| formula | symmetry | system | functional | remark | result | experimental value |
|---|---|---|---|---|---|---|
| SnO2 | R32, No. 155 | - | rigid-ion Morse (force field) | without LO-TO splitting | highest phonon wavenumber at q = 0 (without LO–TO splitting) 877 cm-1 | SnO2 (rutile, P42/mnm): highest zone-centre phonon 776 cm⁻¹ (B2g Raman) |
| GaAlO3 | Cm, No. 8 | (001) in-plane biaxial strain of +0.5% | SevenNet-l3i5 (machine-learned potential) | - | energy difference ΔE with respect to the unstrained lattice 0.555 meV/atom; average in-plane stress (tensile positive) 1.724 GPa | - |
| CoCuIn3 | P3m1, No. 156 | - | DFT (PBE) | - | C33 182.5 GPa; C44 44.06 GPa; Poisson's ratio from the Hill-averaged bulk and shear moduli 0.292; longitudinal sound velocity vl (polycrystalline) 4.170 km s⁻¹; shear sound speed (polycrystalline) 2.259 km s⁻¹; elastic-constant Debye temperature TD 281.2 K | - |
| cubic HfO2 | - | - | DFT (PBEsol) | - | conduction-band effective mass 0.81 m0 | - |
| monoclinic ZrO2 | P21/c, No. 14 | - | DFT (r2SCAN) | - | closest interatomic contact involving zirconium 2.054 Å | - |
| WTeMo2O12 | P4 | - | DFT (r2SCAN) | - | calculated smallest valence-to-conduction band gap at the same k-point 1.031 eV | - |
| Nb5P6 | P63/mcm, No. 193 | - | PET-OMat-S (machine-learned potential) | without LO-TO splitting | highest phonon wavenumber at q = 0 (without LO–TO splitting) 396 cm-1 | - |
| CuZnH3 | Pm-3m | - | PET-OMat-S (machine-learned potential) | - | volume 8.7 Å³/atom | - |
| CoSb6Te2 | P-62m | on the lattice of CoAs6Te2 | DFT (LDA) | - | ⟨dNN⟩ 2.725 Å; average distance from the Sb site to its first coordination shell 2.637 Å | - |
| L12 Pd3Sn | Pm-3m | -0.5% uniaxial strain along [111] | DFT (PBE) | - | minimum optical phonon frequency ω_min at the Γ point (imaginary modes negative) 101.9 cm-1 | - |
| IrNiCu | Fmm2, No. 42 | - | DFT (r2SCAN) | doubtful: it includes the strain energy of another functional's geometry | ΔEf 0.21 eV per atom | - |
| gamma-Ni | - | alternating spin-up and spin-down (001) planes | DFT (LDA) | - | calculated band gap 0.00 eV | Ni (Fm-3m): band gap 0 eV (a metal, no gap) |
| TaNbW2S8 | P-6m2, No. 187 | - | GFN1-xTB (tight binding) | - | calculated band gap 0.00 eV | - |
| SnTe | - | 2D form | DFT (LDA) | without LO-TO splitting | highest phonon wavenumber at q = 0 (without LO–TO splitting) 158 cm-1 | - |
| Ge2N2O | Cmc21 | +1% uniaxial strain along [010] | DFT (PBEsol) | - | longest N bond length in the first coordination shell 1.850 Å; average transverse strain -0.136 % | - |
| Li2Mg4CoAu | R-3m, No. 166 | - | MACE-MPA-0 (machine-learned potential) | - | minimum optical phonon frequency ω_min at the Γ point (imaginary modes negative) 72.66 cm-1 | - |
| Zn2HfSiO6 | R3, No. 146 | - | DFT (PBEsol) | - | directionally averaged hole effective mass (harmonic mean) 1.248 m0 | - |
| CaMnPb2 | I-4m2, No. 119 | (001) in-plane biaxial strain of +2% | DFT (PBE) | - | magnetic moment 0.00 μB/atom | - |
| TiPbCSn | P3m1, No. 156 | at 1 gigapascals | DFT (PBEsol) | - | volume 20.1 Å³/atom | - |
| Fe2CoPd | P4/mmm, No. 123 | - | DFT (PBEsol) | - | magnetic moment 1.89 μB/atom | - |
| CaAgScN2 | R3m, No. 160 | - | PET-MAD-S 1.6 (machine-learned potential) | - | incompressibility 86 GPa | - |
| Ge2C | Imma, No. 74 | - | DFT (LDA) | - | near-Fermi-level density of states (DOS, window half-width ≈ 0.2 eV) 0.352 states/eV per atom | - |
| In3AlGa2N6 | P31m, No. 157 | -3% axial strain in the [0001] direction | DFT (PBEsol) | - | average transverse strain 0.863 % | - |
| α-quartz SiO2 | P3221, No. 154 | +2% axial strain in the [1-100] direction | DFT (PBE) | - | calculated band gap 5.61 eV | unstrained SiO2 (quartz, P3121): band gap 9.0 eV (approximate) |
| SnPtS2Se2 | - | 2D form, in-plane uniaxial ε = +2%, ⊥ shortest lattice translation, other dimensions kept constant | PBE0@PBE | doubtful | VBM depth below vacuum 6.37 eV | - |
| AuGaAl | F-43m, No. 216 | (001) in-plane biaxial strain of +1.5% | DFT (PBEsol) | - | volume 18.4 Å³/atom | - |
| cubic CaTiO3 | Pm-3m | - | GW (G0W0@LDA) | - | calculated band gap 3.48 eV | CaTiO3 (Pnma): band gap 3.5 eV (approximate value) |
| SnGeS2 | Pmc21 | on the lattice of PbGeS2 | PBE0@PBE | - | calculated band gap 2.07 eV | - |
| ScNbS4 | I-4, No. 82 | - | r2SCAN+D3(BJ) | - | directionally averaged hole effective mass (harmonic mean) 2.345 m0 | - |
| RbMgF3 | Pm-3m, No. 221 | - | LAK | - | volume 13.3 Å³/atom | - |
| Sc2AlRuO6 | R3 | - | SevenNet-0 (machine-learned potential) | - | isotropic shear modulus μ (Hill approximation) 61.47 GPa; VRH Young's modulus 166.2 GPa; C11 280.5 GPa; C12 165.1 GPa; C13 144.4 GPa; C33 231.4 GPa | - |
| TiSiC2 | P3m1, No. 156 | P3m1 ordering, 38% unlike pairs | DFT (r2SCAN) | doubtful: it includes the strain energy of another functional's geometry | energy relative to the ordered P63mc structure -3.648 meV/atom | - |